According to r²SCAN, Zr_W (next to 8 W) in W5V3 (Im-3m) (sublattice concentration 1/20) has a lattice constant a of 6.212 Å, a doped-site bond distance d_avg, averaged over the 8 nearest neighbours of 2.733 Å and a relative change in volume per atom of 0.938 %. At the r²SCAN level, Ru substituting for Co in TaCoAl5 (P4/mmm) (1 in 4) shows a lattice constant a of 4.061 Å, a lattice constant c of 6.527 Å, a doped-site bond distance d_avg, averaged over the 8 nearest neighbours of 2.459 Å and a relative change in volume per atom of 1.566 %. At the r²SCAN level, Al_Ge (site 1 of 2) in Ge3Si5 (I-42m) (sublattice concentration 1/24) shows a lattice constant a of 5.522 Å, a lattice constant c of 11.05 Å, a doped-site bond distance d_avg, averaged over the 4 nearest neighbours of 2.430 Å and a relative change in volume per atom of 0.272 %. According to HSE, CsSnS3 (P-1) has a lattice constant a of 6.793 Å, a lattice constant b of 7.917 Å, a lattice constant c of 7.621 Å, a theoretical density of 3.477 g/cc, an average nearest-neighbour interatomic distance of 2.576 Å and a shortest interatomic distance d_min of 2.088 Å. In experiments on CsSnS3 (P-1), the density is 3.78 g/cm³ (triclinic, single crystal, X-ray density). According to r²SCAN, Sb_Si in ThSiSe (I4/mmm) (sublattice concentration 1/10) has a lattice constant a of 4.039 Å, a lattice constant c of 17.65 Å, a doped-site bond distance d_avg, averaged over the 8 nearest neighbours of 3.087 Å and a relative change in volume per atom of 1.281 %. At the HSE level, tetragonal silicon disulfide (I-42d) shows a lattice constant a of 5.594 Å and a lattice constant c of 8.668 Å. Experimentally, SiS2 (I-42d) has a = 5.42, c = 8.718 Å (X-ray diffraction). At the r²SCAN level, Zn substituting for Ag in Ag2CdSnS2Se2 (Fmm2) (25% Zn) shows a lattice constant a of 8.379 Å, a lattice constant b of 8.447 Å, a lattice constant c of 11.78 Å, a doped-site bond distance d_avg, averaged over the 4 nearest neighbours of 2.428 Å and a relative change in volume per atom of -0.634 %. According to r²SCAN, Ti2NbSr3O9 (Cmmm) has a lattice constant a of 5.592 Å, a lattice constant b of 16.79 Å and a lattice constant c of 3.966 Å. According to r²SCAN, NiIrMo2Ge2 (P-4m2) has a lattice constant a of 3.706 Å, a lattice constant c of 6.310 Å, a theoretical density of 11.27 g/cc, an average nearest-neighbour interatomic distance of 2.504 Å and a shortest interatomic distance d_min of 2.496 Å. According to r²SCAN+D3(BJ), Hf3Se2 (I4/mmm) has a lattice constant a of 3.537 Å, a lattice constant c of 16.77 Å, a theoretical density of 10.98 g/cc, an average nearest-neighbour interatomic distance of 2.737 Å and a mean layer spacing of 8.385 Å. According to r²SCAN+rVV10, SnTe (tin telluride) (Pnma) has a lattice constant a of 12.32 Å, a lattice constant b of 4.434 Å, a lattice constant c of 4.750 Å, a theoretical density of 6.306 g/cc, an average nearest-neighbour interatomic distance of 2.943 Å and a mean Te–neighbor distance (3 nearest neighbors) of 2.978 Å. Experimentally, SnTe (Fm-3m) has a density of 6.48 g/cm³. At the r²SCAN level, Ba3ScTi2O9 (P-3m1) shows a lattice constant a of 5.737 Å, a lattice constant c of 7.039 Å, a theoretical density of 5.765 g/cc, an average nearest-neighbour interatomic distance of 2.146 Å and a mean Ba–neighbor distance (12 nearest neighbors) of 2.871 Å. At the r²SCAN level, Al_Ga in GaZn3Sr (I4mm) (sublattice concentration 1/5) shows a lattice constant a of 4.338 Å, a lattice constant c of 10.71 Å, a doped-site bond distance d_avg, averaged over the 5 nearest neighbours of 2.594 Å and a relative change in volume per atom of 0.473 %. At the r²SCAN level, Cd2RaP2 (I4/mmm) shows a lattice constant a of 4.306 Å and a lattice constant c of 13.94 Å. At the r²SCAN level, Cd substituting for Na in NaLaTl2I6 (R3) (1 in 4) shows a lattice constant a of 8.540 Å, a lattice constant c of 21.77 Å, a doped-site bond distance d_avg, averaged over the 6 nearest neighbours of 3.224 Å and a relative change in volume per atom of 0.076 %. According to r²SCAN, rocksalt strontium sulfide (Fm-3m) has a lattice constant a of 6.043 Å. Experiment gives it a = 6.02 Å. At the r²SCAN level, Ca_Ba (9-fold site) in Zr3Ba4O10 (I4/mmm) (sublattice concentration 1/8) shows a lattice constant a of 4.197 Å, a lattice constant c of 29.88 Å, a doped-site bond distance d_avg, averaged over the 9 nearest neighbours of 2.772 Å and a relative change in volume per atom of -1.624 %. At the r²SCAN level, Hg_Al (site 2 of 2) in Al2In4P3As3 (R3) (sublattice concentration 1/4) shows a lattice constant a of 7.153 Å, a lattice constant c of 20.69 Å, a doped-site bond distance d_avg, averaged over the 4 nearest neighbours of 2.596 Å and a relative change in volume per atom of 1.532 %. At the r²SCAN level, Ag_Mn (site 2 of 3) in WMn3O6 (R3) (sublattice concentration 1/12) shows a lattice constant a of 5.283 Å, a lattice constant c of 14.24 Å, a doped-site bond distance d_avg, averaged over the 6 nearest neighbours of 2.402 Å and a relative change in volume per atom of 1.480 %. According to HSE, MgBaAsH (P3m1) has a lattice constant a of 4.500 Å, a lattice constant c of 5.083 Å, a theoretical density of 4.426 g/cc, an average nearest-neighbour interatomic distance of 2.280 Å and a mean As–neighbor distance (3 nearest neighbors) of 2.631 Å. At the r²SCAN level, In_Pd (site 1 of 3) in Pd4La2Ge3Si (P-4m2) (sublattice concentration 1/16) shows a lattice constant a of 4.361 Å, a lattice constant c of 10.19 Å, a doped-site bond distance d_avg, averaged over the 4 nearest neighbours of 2.710 Å and a relative change in volume per atom of 1.031 %. At the r²SCAN level, Pb_Hf (site 1 of 3) in Zr2Hf5N7 (I4/mmm) (dopant: Pb, 10%) shows a lattice constant a of 3.238 Å, a lattice constant c of 32.24 Å, a doped-site bond distance d_avg, averaged over the 6 nearest neighbours of 2.350 Å and a relative change in volume per atom of 2.991 %. At the GGA-PBEsol level, Ge_Al (5-fold site) in Al3Zn4MgCa2 (C222) (sublattice concentration 1/9) shows a lattice constant a of 5.936 Å, a lattice constant b of 5.949 Å, a lattice constant c of 11.09 Å, a doped-site bond distance d_avg, averaged over the 5 nearest neighbours of 2.533 Å and a relative change in volume per atom of -0.415 %. According to r²SCAN+D3(BJ), TiMo3S7Se (Pm) has a lattice constant a of 5.606 Å, a lattice constant b of 3.214 Å and a lattice constant c of 12.26 Å. According to r²SCAN, ZnMgO2 (P63mc) has a lattice constant a of 3.237 Å and a lattice constant c of 10.42 Å. At the r²SCAN level, Sc_Ca (9-fold site) in Ga3Ni2Ca3 (P21/m) (sublattice concentration 1/12) shows a lattice constant a of 4.161 Å, a lattice constant b of 14.70 Å, a lattice constant c of 5.709 Å, a doped-site bond distance d_avg, averaged over the 9 nearest neighbours of 2.986 Å and a relative change in volume per atom of -1.667 %. According to r²SCAN+D3(BJ), Cl_Te (site 2 of 2) in In4Te2SeS (R3m) (sublattice concentration 1/8) has a lattice constant a of 4.127 Å, a lattice constant c of 51.20 Å, a doped-site bond distance d_avg, averaged over the 3 nearest neighbours of 2.738 Å and a relative change in volume per atom of -0.752 %. At the r²SCAN level, BiCaAsO6 (P312) shows a lattice constant a of 5.215 Å, a lattice constant c of 5.034 Å, a theoretical density of 5.883 g/cc, an average nearest-neighbour interatomic distance of 1.942 Å and a mean Ca–neighbor distance (6 nearest neighbors) of 2.405 Å. At the r²SCAN level, Pb_Ta (site 2 of 5) in NbTa11 (Cmmm) (dopant: Pb, 4.55%) shows a lattice constant a of 4.692 Å, a lattice constant b of 14.10 Å, a lattice constant c of 6.638 Å, a doped-site bond distance d_avg, averaged over the 8 nearest neighbours of 3.000 Å and a relative change in volume per atom of 1.347 %. At the r²SCAN level, Mn_Ir (site 2 of 2) in Al2CuIr2CrZr2 (P-4m2) (sublattice concentration 1/8) (remark: doubtful) shows a lattice constant a of 4.397 Å, a lattice constant c of 6.449 Å, a doped-site bond distance d_avg, averaged over the 8 nearest neighbours of 2.661 Å and a relative change in volume per atom of -1.000 %. At the r²SCAN level, ZnCuAs (F-43m) shows a lattice constant a of 5.760 Å. Experiment gives it a = 5.87 Å (C1). According to r²SCAN, Fe substituting for Pd in Ti2IrPdCu2Al2 (P-4m2) (1 in 4) has a lattice constant a of 4.279 Å, a lattice constant c of 6.066 Å, a doped-site bond distance d_avg, averaged over the 8 nearest neighbours of 2.557 Å and a relative change in volume per atom of -1.322 %.